Computed values

[PET-MAD-S 1.6 (machine-learned potential)] Cs2KI3 (P-3m1, trigonal): B_0 = 10 GPa
[HSE06 hybrid DFT] Pd7Ir (Fm-3m, cubic): density of states within about 0.2 eV of the Fermi energy = 1.183 states/eV per atom
[r²SCAN+D3(BJ)] GaF (Imma, orthorhombic): computed E_g = 0.38 eV
[DFT (PBEsol)] W2Mo2Ge3Si5 (P4mm, tetragonal): heat of formation = -0.36 eV atom⁻¹
[DFT (PBEsol)] PbGeSn2S3Se (Pm, monoclinic): volumetric mass density = 5.920 g/cm^3, average nearest-neighbour interatomic distance = 2.705 Å, unit-cell edge length a = 7.091 Å, length of lattice vector b = 4.029 Å, c = 7.161 Å, β (conventional cell) = 108.3 °
[DFT (PBEsol)] γ-TeO2 (P212121, orthorhombic), -3.6% [100] uniaxial strain: static relative permittivity = 20.1; vs observed: unstrained TeO2 (P41212): static permittivity 23.4 (single crystal, 298 K)
[HSE06 hybrid DFT] Ba2AgCuP2 (P-6m2, hexagonal) (remark: doubtful): computed E_g = 0.47 eV
[DFT (PBEsol)] rock-salt HgS (Fm-3m): computed E_g = 0.00 eV; vs observed: HgS (phase not stated): band gap 2.0 eV (pigment vermilion)
[r²SCAN+D4] HP-Bi2O3: ε_∞ (isotropic average) = 6.383, long-wavelength refractive index n_∞ averaged over polarisation directions = 2.526, birefringence (n_e − n_o) = 0.038; vs observed: Bi2O3 (P21/c): refractive index 2.45 (at 589 nm)
[HSE06 hybrid DFT] AgIn5Te8 (P-42m, tetragonal): computed E_g = 1.10 eV; vs observed: band gap 1.11 eV (optical)
[r2SCAN meta-GGA] AlGeTe2 (R-3m, rhombohedral), lattice parameters set to InGeTe2 values: lowest zone-center optical phonon frequency (negative if imaginary) = -74.48 cm-1
[PET-OMat-S (machine-learned potential)] NiAu3In2 (P-3m1, trigonal) (remark: without LO-TO splitting): highest-frequency Γ mode without LO–TO splitting = 152 cm-1
[PET-MAD-S 1.6 (machine-learned potential)] In2Ga3BSb6 (Pmm2, orthorhombic): B_0 = 52 GPa
[r²SCAN+rVV10] TaPtAl (Imma, orthorhombic): V/N = 15.4 Å^3/atom
[r²SCAN+D3(BJ)] Cs2Na3LiSbAs (Pm): heat of formation = -0.57 eV atom⁻¹
[HSE06+D3(BJ)] TiReS2Te2 (P3m1, trigonal): heat of formation = -0.59 eV atom⁻¹
[DFT (PBEsol)] scheelite-type BaMoO4 (I41/a, tetragonal), uniaxially strained by +2.4% along [100], zero transverse strain: static relative permittivity = 10.6; vs observed: unstrained BaMoO4 (I41/a): static permittivity 8.6 (polycrystal, microwave dielectric measurement)
[r2SCAN meta-GGA] Mg3GeC2N6 (C2/m, monoclinic): orientationally averaged effective hole mass (harmonic average) = 1.085 m_e, largest normal-mode wavenumber at the simulation cell's Brillouin-zone center = 2094 cm-1
[r²SCAN+rVV10] WRu2Ni (P4/mmm, tetragonal), uniaxially strained by +2% along [001], zero transverse strain: density of states within about 0.2 eV of the Fermi energy = 0.541 states/eV per atom, average Fermi velocity = 4.881 10⁵ m/s, strain energy = 7.227 meV per atom, uniaxial stress (tension positive) = 8.580 GPa
[HSE06 hybrid DFT] LiBeZrAu (F-43m, cubic): computed E_g = 1.23 eV
[SCAN+rVV10] K2CdGeS4 (I-4, tetragonal): V/N = 26.2 Å^3/atom
[HSE06 hybrid DFT] Pb2Fe2OS2F2 (I4/mmm), -1% biaxial strain in the (001) plane: largest single-site spin moment (m_max) = 3.467 μB, strain energy = 1.982 meV per atom, average in-plane normal stress (+ tensile, − compressive) = -1.912 GPa
[DFT (PBEsol)] zincite (ZnO), uniaxially strained by +1% along [1-100], zero transverse strain: strain energy = 0.739 meV per atom, uniaxial stress (tension positive) = 2.007 GPa
[PET-OMat-S (machine-learned potential)] Al3P2Sb (I-4m2, tetragonal), +2% (001) biaxial strain: strain energy = 5.530 meV per atom, average in-plane normal stress (+ tensile, − compressive) = 1.842 GPa